DFT results

AM05 predicts that half-Heusler LuNiSb (space group F-43m) has a volume of 19.6 Å³ per atom. Experimentally, it has a volume of 20.04 Å³/atom (diffraction). GGA-PBEsol predicts that defect chalcopyrite CdGa2Se4 (space group I-4, No. 82) has a volume of 25.3 Å³ per atom. When CdGa2Se4 (I-4) is measured, the volume is 25.28 Å³/atom (diffraction). GGA-PBE predicts that GaInN2 (gallium indium nitride) (space group R-3m, No. 166) (remark: doubtful) has a hole mass (harmonic mean over directions) of 0.616 m_e. r²SCAN gives ZrWAl6 (space group P4/mmm) a bulk modulus of 131 GPa. DFT-LDA gives intermetallic CuZn (space group Fd-3m, No. 227) a volume of 11.8 Å³ per atom. When CuZn (Pm-3m) is measured, the volume is 12.77 Å³/atom (diffraction). GGA-PBEsol gives MoB2 (molybdenum boride) (space group P6/mmm, No. 191) (on the lattice of VB2) a resistivity times mean free path, ρλ (along c) of 4.122 10⁻¹⁶ Ω m². GGA-PBEsol gives ZrPdSi (zirconium palladium silicide) (space group F-43m, No. 216) an energy of formation of -0.82 eV per atom. PET-OMat-S (machine-learned potential) predicts that hexagonal InGaO3 (space group P63/mmc, No. 194) (remark: without LO-TO splitting) has a top optical phonon of 627 cm⁻¹. PBE+D3(BJ) gives rocksalt LaTe (space group Fm-3m, No. 225) an energy of formation of -1.60 eV per atom. In the lab, it shows a formation enthalpy of -279.2 kJ/mol (298 K, Knudsen effusion mass spectrometry). GGA-PBEsol gives B2NP (space group P-4m2, No. 115) (+1.5% uniaxial strain along [001]) a shear modulus (Hill average) of 211.3 GPa, a Young's modulus (Hill average) of 481.9 GPa, an elastic constant C11 of 512.6 GPa, an elastic constant C12 of 35.40 GPa and an elastic constant C13 of 104.0 GPa. PW91 predicts that shandite Rh3Sn2S2 (space group R-3m, No. 166) has an energy of formation of -0.51 eV per atom. optB88-vdW gives L12 LaPd3 (space group Pm-3m, No. 221) an energy of formation of -0.81 eV per atom. r²SCAN predicts that Zr2TaSbN4 (space group P-6m2, No. 187) has a density of states within about 0.2 eV of the Fermi level of 0.266 states/eV per atom. PET-OMat-S (machine-learned potential) predicts that PtNiSi4 (platinum nickel silicide) (space group R-3m, No. 166) has a bulk modulus of 136 GPa. GFN1-xTB (tight binding) predicts that zinc-blende AlAs (space group F-43m) (+0.75% biaxial strain in the (110) plane) has a volume of 21.9 Å³ per atom. In experiments on unstrained AlAs (F-43m), the volume is 22.67 Å³/atom (diffraction). GGA-PBEsol predicts that B1 YS (at 1.5 GPa) has a density of states within about 0.2 eV of the Fermi level of 0.429 states/eV per atom, a mean Fermi velocity of 9.154 10⁵ m/s, a shear modulus (Hill average) of 51.60 GPa, a Young's modulus (Hill average) of 134.0 GPa, an elastic constant C11 of 280.3 GPa and an elastic constant C12 of 25.80 GPa. When YS (Fm-3m) at ambient pressure is measured, the Young's modulus is 125.5 GPa (single crystal, isotropic average of ultrasonic single-crystal elastic constants), the C11 is 250 GPa and the C12 is 20 GPa. When YS (NaCl type, Fm-3m) at ambient pressure is measured, the shear modulus is 48.88 GPa (polycrystal).